Simulation summary

[r²SCAN+rVV10] rhombohedral thallium oxychloride in No. 166: heat of formation = -0.89 eV per atom
[r²SCAN+rVV10] orthorhombic rubidium hydride in No. 63: heat of formation = -0.25 eV per atom; vs experiment: RbH (Fm-3m): formation enthalpy -52.3 kJ/mol (powder, tabulated standard enthalpy of formation)